Calculations on tetragonal CO2 (space group P42/mnm) with LDA yield a calculated smallest direct gap of 0.958 eV. Calculations on L12 Pd3Au (space group Pm-3m) with MACE-MPA-0 (machine-learned potential) (remark: without LO-TO splitting) yield a highest zone-center phonon frequency of 183 cm⁻¹. Calculations on orthorhombic ZrTiSi2 (space group Pmc21) with TPSS yield a density of states within about 0.2 eV of the Fermi level of 0.295 states/eV per atom. Calculations on Sc (space group Im-3m) with RPBE yield a volume of 25.7 Å³ per atom. Experiment gives Sc (P63/mmc) a volume of 24.81 Å³/atom (diffraction). With SevenNet-0 (machine-learned potential), we obtain for tetragonal Ba3HfSn2O9 (space group P4/mmm) a volume of 14.7 Å³ per atom. Calculations on trigonal Ga2NP (space group P3m1) with rev-vdW-DF2 yield a density of states within about 0.2 eV of the Fermi level of 0.086 states/eV per atom. Calculations on monoclinic Cu4In3AlO8 (space group C2/m) (-0.75% (001) biaxial strain) with PBEsol yield a volume of 12.7 Å³ per atom. With GW (G0W0@PBE), we obtain for 2H-SiC (space group P63mc) (-0.5% uniaxial strain along [0001]) a calculated band gap of 3.15 eV. Measurements on unstrained SiC (2H, P63mc) find a band gap of 3.3 eV (indirect).